DFT results

formula & space group & case & functional & remark & result & experiment \\
\hline
BaSr2CaTe4 & P2/m & - & PET-OMAD-S+D3(BJ) (machine-learned potential) & without LO-TO splitting & ω_max(Γ) 177 cm⁻¹ & - \\
trigonal CuPdAu7 & P312 & - & HSE & - & average volume per atom 16.7 Å³/atom & - \\
1T-VS2 & P-3m1 & +1.2% uniaxial strain along [11-20] & rVV10 & - & net magnetic moment μ 0.21 μB per atom & - \\
SrV2O6 & C2/m & - & GGA-PBEsol & - & θ_D^el 321.0 K & - \\
triclinic ICl3 (iodine(III) chloride) & P-1 & P = 2 GPa & rVV10 & - & average volume per atom 26.9 Å³/atom & ICl3 (P-1) at ambient pressure: volume = 30.47 Å³/atom (diffraction) \\
monoclinic GeIBr2 & C2/m & P = 6 GPa & optB88-vdW & - & frequency of the lowest Γ-point optical mode (negative values denote imaginary frequencies) 38.56 cm⁻¹ & - \\
tetragonal CsRbSe & P4/nmm & - & GGA-PBEsol & - & ΔH_f -1.05 eV/atom & - \\
trigonal Mg2PbS3 & P-3m1 & (0001) plane strained biaxially by +2%, remaining dimensions unchanged & GGA-PBEsol & - & theoretical E_g (direct) 1.626 eV & - \\